First-principles data

Crystal  Space group  Case  expt.  Theory  Result
In2Ni3Cu3Sb2  Pmm2, orthorhombic  -1.2% isotropic strain within the (001) plane  -  PBEsol  cell length a 4.130 Å; unit-cell parameter b 5.154 Å; unit cell dimension c 7.404 Å; density ρ 8.851 g/cc; nearest-neighbor distance averaged over all atoms 2.479 Å; minimum first-shell coordination distance d_min of In 2.581 Å
ordered Sc0.75Al0.25N  C2/m, monoclinic  -  -  r2SCAN  cell length a 10.31 Å; unit-cell parameter b 3.113 Å; unit cell dimension c 5.414 Å; density ρ 4.223 g/cc; nearest-neighbor distance averaged over all atoms 2.166 Å; β (conventional cell) 99.63 °
BiSnNi2  P-6m2, hexagonal  -  -  r2SCAN  cell length a 4.020 Å; unit cell dimension c 15.47 Å; density ρ 10.24 g/cc; nearest-neighbor distance averaged over all atoms 2.591 Å; minimum first-shell coordination distance d_min of Sn 2.610 Å; longest Sn bond length in the first coordination shell 2.658 Å
Ti5C2N3  R-3m  -  -  PBEsol  cell length a 2.998 Å; unit cell dimension c 36.76 Å; density ρ 5.315 g/cc; nearest-neighbor distance averaged over all atoms 2.113 Å; minimum first-shell coordination distance d_min of Ti 2.103 Å; longest Ti bond length in the first coordination shell 2.136 Å
AuFeV2  P4/mmm, tetragonal  -  -  PBEsol  cell length a 3.129 Å; density ρ 11.01 g/cc; minimum first-shell coordination distance d_min of Fe 2.488 Å
Zr2AlTlO6  Amm2, orthorhombic  -  -  PBEsol  cell length a 7.329 Å; unit-cell parameter b 5.723 Å; unit cell dimension c 8.469 Å; density ρ 4.767 g/cc; nearest-neighbor distance averaged over all atoms 1.968 Å
Mn2Cr2O7  Fdd2, orthorhombic  -  -  PBE+U  cell length a 7.957 Å; unit-cell parameter b 20.65 Å; unit cell dimension c 6.741 Å
SnSi3O8  C2/m  -  -  LDA  cell length a 8.507 Å; unit-cell parameter b 5.657 Å; unit cell dimension c 4.327 Å; density ρ 5.281 g/cc; nearest-neighbor distance averaged over all atoms 1.798 Å; β (conventional cell) 91.58 °
Pr2O3  P-3m1, trigonal  -1% uniaxial strain parallel to [0001]  unstrained Pr2O3 (trigonal, P-3m1): a = 3.859, c = 6.008 Å, density = 6.88 g/cm³  PBEsol  cell length a 3.790 Å; unit cell dimension c 5.799 Å; density ρ 7.592 g/cc; nearest-neighbor distance averaged over all atoms 2.344 Å; minimum first-shell coordination distance d_min of O 2.280 Å; longest O bond length in the first coordination shell 2.599 Å
Mn2HoSrO6  Pmn21, orthorhombic  -  -  PBE+U  cell length a 7.639 Å; unit-cell parameter b 5.574 Å; unit cell dimension c 5.442 Å
Mo3W2NbS6Se6  P-62m, hexagonal  -1.5% uniaxial strain parallel to [0001]  -  rev-vdW-DF2  cell length a 5.660 Å; unit cell dimension c 12.35 Å; density ρ 6.859 g/cc; nearest-neighbor distance averaged over all atoms 2.479 Å; minimum first-shell coordination distance d_min of W 2.424 Å; longest W bond length in the first coordination shell 2.424 Å
Ta4Nb3C7  R-3m  -  -  PBEsol  cell length a 3.142 Å; unit cell dimension c 53.87 Å; density ρ 11.75 g/cc; nearest-neighbor distance averaged over all atoms 2.215 Å; minimum first-shell coordination distance d_min of C 2.207 Å; longest C bond length in the first coordination shell 2.234 Å
Bi2Cd2AuAg  R3m, rhombohedral  +0.5% isotropic strain within the (0001) plane  -  PBE  cell length a 4.855 Å; unit cell dimension c 23.42 Å; density ρ 9.873 g/cc; nearest-neighbor distance averaged over all atoms 2.948 Å; minimum first-shell coordination distance d_min of Au 2.944 Å; longest Au bond length in the first coordination shell 2.964 Å
Pb2MgS2Se  Immm, orthorhombic  -2.4% isotropic strain within the (001) plane  -  PBE  cell length a 3.973 Å; unit-cell parameter b 5.747 Å; unit cell dimension c 12.72 Å; density ρ 6.653 g/cc; nearest-neighbor distance averaged over all atoms 2.781 Å; minimum first-shell coordination distance d_min of Mg 2.668 Å
Zn5V4  I4/mmm, tetragonal  +0.8% isotropic strain within the (001) plane  unstrained Zn5V4 (I4/mmm): a = 8.91, c = 3.224 Å (diffraction)  PBEsol  cell length a 8.801 Å; unit cell dimension c 3.129 Å; density ρ 7.271 g/cc; nearest-neighbor distance averaged over all atoms 2.533 Å; minimum first-shell coordination distance d_min of V 2.504 Å; longest V bond length in the first coordination shell 3.129 Å
BiTe  R-3m  +1% biaxial strain in the (0001) plane  unstrained BiTe (tsumoite, hexagonal, P-3m1): density = 8.16 g/cm³  PBE  cell length a 4.886 Å; unit cell dimension c 9.833 Å; density ρ 8.247 g/cc; nearest-neighbor distance averaged over all atoms 3.263 Å; minimum first-shell coordination distance d_min of Bi 3.263 Å; longest Bi bond length in the first coordination shell 3.263 Å
ordered InGa0.5Al0.5O3  P-6m2, hexagonal  -  -  PBE  cell length a 3.326 Å; unit cell dimension c 12.10 Å; density ρ 6.050 g/cc; nearest-neighbor distance averaged over all atoms 1.982 Å
SnPbTe2  Pmma, orthorhombic  +0.5% isotropic strain within the (001) plane  -  r2SCAN  cell length a 7.930 Å; unit-cell parameter b 4.504 Å; unit cell dimension c 7.700 Å; density ρ 7.016 g/cc; nearest-neighbor distance averaged over all atoms 3.233 Å; minimum first-shell coordination distance d_min of Sn 3.208 Å
Ge2SiN4  P21/m, monoclinic  +1% uniaxial strain parallel to [100]  -  PBEsol  cell length a 7.992 Å; unit-cell parameter b 3.031 Å; unit cell dimension c 7.936 Å; density ρ 4.569 g/cc; nearest-neighbor distance averaged over all atoms 1.786 Å; minimum first-shell coordination distance d_min of Si 1.735 Å
TiWN2  R-3m  at 3 GPa  -  PBE  cell length a 2.998 Å; unit cell dimension c 15.14 Å; density ρ 10.98 g/cc; nearest-neighbor distance averaged over all atoms 2.125 Å; minimum first-shell coordination distance d_min of N 2.108 Å; longest N bond length in the first coordination shell 2.177 Å
Mn2LuBaO6  Cmmm, orthorhombic  -  -  PBE+U  cell length a 7.673 Å; unit-cell parameter b 7.967 Å; unit cell dimension c 7.722 Å
ordered PbHf0.5Ti0.5O3  P4mm, tetragonal  -  -  PBEsol  cell length a 5.630 Å; unit cell dimension c 4.188 Å; density ρ 9.215 g/cc; nearest-neighbor distance averaged over all atoms 2.045 Å; minimum first-shell coordination distance d_min of Hf 1.988 Å; longest Hf bond length in the first coordination shell 2.200 Å
BaSiN2  Cmce, orthorhombic  +1% uniaxial strain parallel to [010]  BaSiN2 (Cmce): a = 5.605, b = 11.361, c = 7.585 Å (150 K, diffraction, on the paper's own axes)  PBE  cell length a 5.650 Å; unit-cell parameter b 11.71 Å; unit cell dimension c 7.631 Å; density ρ 5.090 g/cc; nearest-neighbor distance averaged over all atoms 2.018 Å; minimum first-shell coordination distance d_min of N 1.732 Å
NbYO4  P2/c, monoclinic  initialized in the P2/c phase  NbYO4 (C2/c): density = 5.52 g/cm³  PBEsol  cell length a 5.090 Å; unit-cell parameter b 5.395 Å; unit cell dimension c 5.281 Å; density ρ 5.662 g/cc; nearest-neighbor distance averaged over all atoms 1.967 Å; β (conventional cell) 96.11 °